crystal  symmetry  case  functional  remark  result  observed
V3PtN  Pm-3m  -  DFT-LDA  -  heat of formation -0.98 eV atom⁻¹  -
InGa4AsPSb3  P1  -  r²SCAN  doubtful: the gap is so narrow that the bands may be inverted  orientationally averaged effective hole mass (harmonic average) 0.060 m_0  -
In3GaP3Bi  Cm  -  r²SCAN  -  heat of formation -0.22 eV atom⁻¹  -
LiTaS3  Pnma  under biaxial strain of +3% in the (010) plane  GGA-PBEsol  -  calculated minimum vertical band gap 0.544 eV  -
Zr8C4N  P-4m2  -  TM  -  N(E) within ~0.4 eV of EF 0.491 states/eV per atom  -
Cr2O3 (chromia)  Immm  up-up-down magnetic order  r²SCAN  -  magnetization M 0.40 μ_B/atom  -
TaF4  I4/mmm  -  DFT-LDA  -  average volume per atom 11.8 A^3/atom  -
AuIn2SnBi  P3m1  -  r²SCAN  -  lattice parameter along the a axis 4.543 Å; lattice constant c 7.665 Å; ρ_calc 9.141 g/cm^3; average nearest-neighbour interatomic distance 2.875 Å  -
Ba5Bi2OSe  P4/mmm  -  AM05  -  average volume per atom 37.4 A^3/atom  -
Zr3TaC2  P-3m1  -  HSE  doubtful: it includes the strain energy of another functional's geometry  heat of formation -0.70 eV atom⁻¹  -
NaBiTi2O6 (sodium bismuth titanate)  C2/c  -  GGA-PBEsol  -  orientationally averaged effective hole mass (harmonic average) 3.444 m_0; GH 22.11 GPa; E_Hill 58.33 GPa; Poisson's ratio (Hill) 0.319; longitudinal sound velocity vl (polycrystalline) 4.259 km s⁻¹  -
alpha-nitrogen  Pa-3  under uniaxial strain of -2.4% in the [110] direction  rVV10  -  calculated bandgap energy 6.98 eV  N2 (Pa-3): optical gap 8.5 eV (film, 6 K, VUV absorption)
Ba3O  Cmme  -  HSE  -  bulk modulus K 9 GPa  -
In2AlAs2Sb  P-3m1  -  HSE  -  N(E) within ~0.2 eV of EF 0.357 states/eV per atom  -
Sr2RuAlO6  Fm-3m  -  BEEF-vdW  not the ground state  average volume per atom 11.9 A^3/atom  -
rock-salt GaTe  Fm-3m  at 2 GPa  HISS  -  N(E) within ~0.2 eV of EF 0.352 states/eV per atom; mean carrier speed at the Fermi energy 12.66 10⁵ m/s  -
Zn3STe2  C222  -  GGA-PBEsol  -  electron effective mass m* 0.07 m_0  -
ZrRuCoIn  F-43m  -  HISS  doubtful  calculated bandgap energy 0.38 eV  -
Ga2AlP3  Cm  +2% biaxial strain in the (010) plane, other dimensions held  mBJ  -  electron effective mass m* 0.33 m_0  -
KBrI6  R-3m  -  GGA-PBEsol  -  elastic stiffness c13 11.84 GPa; elastic stiffness c33 17.59 GPa; elastic stiffness c44 11.20 GPa; Poisson's ratio (Hill) 0.307; longitudinal sound velocity vl (polycrystalline) 1.972 km s⁻¹; polycrystalline transverse sound velocity 1.040 km s⁻¹  -
Ti2TaIr  Ama2  -  r²SCAN  -  heat of formation -0.61 eV atom⁻¹  -
Ti3CoS6  R-3  -  GFN1-xTB (tight binding)  doubtful: it relaxed to a cell whose proportions differ from the given one's by over 8%  average volume per atom 16.1 A^3/atom  -
W4Ru5Al  P4/mmm  -  GGA-PBEsol  -  average volume per atom 14.3 A^3/atom  -
chalcopyrite CuGaSe2  I-42d  -1.6% biaxial strain in the (110) plane  GGA-PBEsol  -  median optical transition energy 3.259 eV; energy relative to the unstrained structure 4.637 meV/atom; average in-plane stress (tensile positive) -2.110 GPa  -
KBiRu2O6  P4/mmm  -  LAK  doubtful: it includes the strain energy of another functional's geometry  heat of formation -1.32 eV atom⁻¹  -
BaRuO4  I41/amd  -  r²SCAN  -  average volume per atom 18.9 A^3/atom  -
USi3 (uranium trisilicide)  Pm-3m  under biaxial strain of +1.5% in the (001) plane  GGA-PBEsol  -  N(E) within ~0.2 eV of EF 0.799 states/eV per atom; mean carrier speed at the Fermi energy 4.213 10⁵ m/s; energy relative to the unstrained structure 6.312 meV/atom; average in-plane stress (tensile positive) 4.120 GPa  -
TaFe4Au  F-43m  -  r²SCAN  doubtful  longitudinal sound velocity vl (polycrystalline) 4.429 km s⁻¹; polycrystalline transverse sound velocity 2.199 km s⁻¹; ΘD (elastic) 309.0 K  -
Mn2PtPdNi2  P4/mmm  -  GGA-PBEsol  doubtful  magnetocrystalline anisotropy K per atom (K > 0 for an easy axis) 0.145 meV/atom; volumetric magnetocrystalline anisotropy Kmc (positive for easy axis, negative for easy plane) 1.797 MJ/m³  -
TiCu2  Cmcm  -  HSE  -  average volume per atom 13.3 A^3/atom  -
Lu2FeGaC  P4/mmm  -  PBEsol+DMFT  -  maximum long-time d-shell magnetic moment in the paramagnetic phase 0.572 μB; max. instantaneous d moment 1.866 μB; mass enhancement m*/m 1.488  -
CaCrMnP2  I-4m2  -  r²SCAN  doubtful: it relaxed to a cell whose proportions differ from the given one's by over 8%  N(E) within ~0.2 eV of EF 0.513 states/eV per atom; spin polarization around the Fermi energy -29.44 %; maximum site-projected spin moment 2.681 μB  -